Calculations on TiTaNb2N4 (space group P3m1) with r²SCAN+D3(BJ) yield a cell volume per atom of 10.2 A^3/atom.

As measured, unstrained Ag2O (Pn-3m) has a volume of 17.50 Å³/atom (diffraction). With LAK, we obtain for hexagonal silver(I) oxide (space group P-3m1) (+3% equibiaxial strain in (0001)) a cell volume per atom of 16.0 A^3/atom.

With r²SCAN, we obtain for C15 KBi2 a cell volume per atom of 36.2 A^3/atom.

With DFT-LDA, we obtain for SnSi5Ge6 (space group Pmm2) (+1.5% strain applied along the [010] axis) a cell volume per atom of 21.7 A^3/atom.

When Cu (Fm-3m) is measured, the volume is 11.81 Å³/atom (diffraction). Calculations on Cu (space group I4/mmm) with GGA-PBEsol yield a cell volume per atom of 11.4 A^3/atom.

With PET-OMAD-S (machine-learned potential), we obtain for Si2CGe (space group Cm) a cell volume per atom of 15.0 A^3/atom.

Experimentally, Rb (Im-3m) has a volume of 88.23 Å³/atom (77 K, diffraction). Calculations on Rb (space group Im-3m) with r²SCAN+D3(BJ) yield a cell volume per atom of 92.2 A^3/atom.

Calculations on MgAg2 (space group Immm) (-0.75% strain applied along the [001] axis) with EAM (force field) (remark: doubtful: it relaxed to a cell whose proportions differ from the given one's by over 8%) yield a cell volume per atom of 18.6 A^3/atom.

With r²SCAN+rVV10, we obtain for ordered InTe0.5Se0.5 (space group R3m) (at p = 8 GPa) a cell volume per atom of 27.3 A^3/atom.

Calculations on AuAlGa (space group F-43m) with DFT-LDA yield a cell volume per atom of 17.8 A^3/atom.

With GGA-PBEsol, we obtain for LaYAl2O6 (space group Imm2) a cell volume per atom of 10.5 A^3/atom.

Calculations on ordered Sr0.5Ca0.5ZrO3 (space group Cmmm) with rigid-ion Morse (force field) yield a cell volume per atom of 13.7 A^3/atom.